DFT results

B2 TiCo (Pm-3m) | LDA | formation energy from the elements -0.4 eV/atom [lab value: formation enthalpy = -82.6 kJ/mol, or -0.428 eV/atom (298 K, direct synthesis calorimetry)]
L12 Al3U | LDA | formation energy from the elements 0.0 eV/atom [lab value: formation enthalpy = -114.3 kJ/mol]
H2Pr (Fm-3m) | HSE06 | formation energy from the elements -0.7 eV/atom [lab value: formation enthalpy = -200 kJ/mol (single crystal, 298 K)]
CrF2 (P2_1/c) | HSE06+D3 (remark: D3 may have made this false) | formation energy from the elements -2.8 eV/atom [lab value: formation enthalpy = -778 kJ/mol (298 K)]